Computed values

- silver metaphosphate in #167: SevenNet-l3i5 (machine-learned potential) volume 9 Å³ per atom [lab value: AgPO3 (P21/c): volume 13.11 Å³/atom (diffraction)]
- NbZr₂O₆ in #71: DFT (PBE) volume 11 Å³ per atom
- MnZnS2 in Cm: DFT-LDA volume 19 Å³ per atom
- K2LuCuI6 in Fm-3m: DFT (PBEsol) volume 37 Å³ per atom
- silicon disulfide in #152: DFT (PBEsol) volume 21 Å³ per atom [lab value: SiS2 (I-42d): volume 21.34 Å³/atom (diffraction)]
- ZrHfO4 in P-4m2: DFT (PBEsol) volume 11 Å³ per atom
- ordered Sn₀.₂₅Si₀.₇₅O₂ in #12, -1% uniaxial strain along [010]: rigid-ion Morse (force field) volume 9 Å³ per atom
- Co2Cu in I4/mcm: PET-OMat-S (machine-learned potential) volume 12 Å³ per atom